SnRuLa (P4/nmm)
functional: DFT-HSE06
cell volume per atom: 25.1 A^3/atom

ordered ScTa$_{0.5}$Nb$_{0.5}$O$_{4}$ (P$\bar{1}$)
functional: DFT-PBEsol
transverse acoustic velocity v$_{T}$ in polycrystalline form: 4.129 km s⁻¹
θ$_{D}$^el: 602.8 K

CH$_{2}$N$_{4}$ (P1)
functional: r²SCAN+D3(BJ)
cell volume per atom: 10.2 A^3/atom

Ag$_{3}$TiS$_{4}$ (P$\bar{4}$3m)
functional: DFT-HSE06
remark: doubtful: it includes the strain energy of another functional's geometry
formation energy per atom: -0.55 eV atom⁻¹

InPd$_{4}$Au (P3m1), at the lattice parameters of AuAg$_{4}$In
functional: DFT-r2SCAN
ħω_p (directional average): 4.370 eV
in-plane Drude plasma frequency: 4.603 eV
unscreened plasma frequency along c: 3.861 eV
direction-averaged ρλ: 12.22 10⁻¹⁶ Ω m²
resistivity–mean free path product in the basal plane: 9.906 10⁻¹⁶ Ω m²
ρλ figure of merit for c-axis transport: 22.90 10⁻¹⁶ Ω m²

L12 Al$_{3}$Ta
functional: DFT-PBEsol
min. optical phonon freq. at Γ (imag. as negative): 198.4 1/cm

hexagonal GaS, -1.5% axial strain in the [0001] direction
functional: rev-vdW-DF2
cell volume per atom: 21.4 A^3/atom
experiment: unstrained GaS (P63/mmc): volume = 21.57 Å³/atom (diffraction)

Cu2CaSnSe3S (Cm)
functional: DFT-r2SCAN
cell volume per atom: 24.8 A^3/atom

InRbO$_{2}$ (R$\bar{3}$m)
functional: GW (G0W0@PBEsol)
calculated VBM–CBM gap: 3.44 eV

Li2YSbTe3Se (Pm)
functional: DFT-PBEsol
harmonic average of the effective mass of holes over crystal directions: 0.293 m₀
arithmetic mean of the Voigt and Reuss shear moduli: 19.67 GPa
isotropic Young's modulus in the Voigt–Reuss–Hill (VRH) scheme: 49.74 GPa
highest Γ-point phonon frequency of the simulation cell: 264.6 1/cm
mixing enthalpy with respect to P2/m Li$_{2}$YSbTe$_{4}$ and P2/m Li$_{2}$YSbSe$_{4}$: -5.688 meV per atom
Poisson's ratio (Voigt–Reuss–Hill average): 0.264

InBN$_{2}$ (P$\bar{4}$m2), +3% axial strain in the [001] direction
functional: DFT-r2SCAN
cell volume per atom: 10.1 A^3/atom

Nb5Ru (P4/mmm)
functional: DFT-HSE06
formation energy per atom: -0.19 eV atom⁻¹

tetragonal InAgS$_{2}$, [100], [001] shear strain component = +4.5%
functional: OFR2
calculated VBM–CBM gap: 0.46 eV
experiment: unstrained InAgS2 (chalcopyrite, I-42d): band gap = 1.87 eV (direct)

AlAu$_{6}$Zr (P4/mmm)
functional: DFT-PBEsol
min. optical phonon freq. at Γ (imag. as negative): 22.00 1/cm

AlYO$_{3}$ (R$\bar{3}$c), at the lattice parameters of PrAlO$_{3}$
functional: DFT-HSE06
calculated VBM–CBM gap: 6.76 eV

Al$_{5}$C$_{3}$N (P6$_{3}$mc), biaxial ε$_{∥}$ = -3%, (10$\bar{1}$0) plane
functional: DFT-PBEsol
remark: doubtful
static k value: 15.1

half-Heusler SnIrNb
functional: DD-r²SCANH
calculated minimum direct energy gap: 1.599 eV

Al$_{4}$Cr (Im$\bar{3}$m)
functional: DFT-HSE06
K$_{0}$: 99 GPa

MoNb$_{5}$ (Cmmm)
functional: r²SCAN+SOC
average DOS within approximately ±0.4 eV of the Fermi level: 1.150 states/eV per atom

Cr$_{2}$SrF$_{6}$ (P$\bar{3}$1m)
functional: DFT-PBEsol
formation energy per atom: -2.64 eV atom⁻¹

ordered AgIn$_{0.5}$Ga$_{0.5}$Se$_{0.5}$Te$_{1.5}$ (P1), pressure: 4 GPa
functional: r²SCAN+D3(BJ)
calculated VBM–CBM gap: 0.83 eV

InRhHf$_{4}$ (P4/mmm), biaxial ε$_{∥}$ = -2.4%, (001) plane
functional: DFT-r2SCAN
min. optical phonon freq. at Γ (imag. as negative): 54.50 1/cm

Sr2GeSe4 (P21/m), on the lattice of Sr2GeS4
functional: DFT-PBEsol
remark: without LO-TO splitting
highest-frequency Γ mode without LO–TO splitting: 311 1/cm

TiNi6In (P4/mmm), on the lattice of VNi6In
functional: DFT-PBEsol
calculated VBM–CBM gap: 0.00 eV

Ga$_{5}$PN$_{2}$Sb$_{2}$ (R3m)
functional: rVV10
calculated VBM–CBM gap: 0.00 eV

Ba3O2S (P-3m1)
functional: TASK
m$_{e}$*: 0.49 m₀

BaMgCu2 (R-3m)
functional: DFT-HSE06
formation energy per atom: -0.08 eV atom⁻¹

AlNaSe$_{2}$ (P$\bar{3}$m1)
functional: DSH
calculated minimum direct energy gap: 3.625 eV

PbLi$_{2}$Te$_{3}$ (Imm2)
functional: DFT-r2SCAN
min. optical phonon freq. at Γ (imag. as negative): 24.04 1/cm

Cd3Zn3SeOTe4 (Cm)
functional: MACE-MPA-0 (machine-learned potential)
remark: doubtful: the cell and its end members may not have kept one structure
mixing enthalpy with respect to Cm Cd$_{3}$Zn$_{3}$Se$_{2}$Te$_{4}$ and Cm Cd$_{3}$Zn$_{3}$O$_{2}$Te$_{4}$: 34.84 meV per atom

SrCa2Cu (P4mm)
functional: DFT-r2SCAN
resistivity–mean free path product in the basal plane: 19.61 10⁻¹⁶ Ω m²
ρλ figure of merit for c-axis transport: 19.25 10⁻¹⁶ Ω m²

RuWN$_{2}$ (P3m1)
functional: DFT-HSE06
remark: doubtful: it relaxed to a cell whose proportions differ from the given one's by over 8%
cell volume per atom: 11.6 A^3/atom